Computed values

| Crystal | Symmetry | Case | Method | Mean atomic volume [A^3/atom] | measured |
|---|---|---|---|---|---|
| LiCo6P4 | P-6m2, No. 187 | - | PET-OMat-S (machine-learned potential) | 11.2 | - |
| MoCSi | I4mm, No. 107 | +1.6% biaxial strain in the (001) plane | GGA-PBEsol | 11.7 | - |
| Y2AlN3 | C2/m, No. 12 | - | r²SCAN | 13.0 | - |
| manganese arsenide | P63/mmc, No. 194 | started as P63/mmc | MACE-MPA-0 (machine-learned potential) | 16.5 | MnAs (Pnma): volume = 16.73 Å³/atom (diffraction) |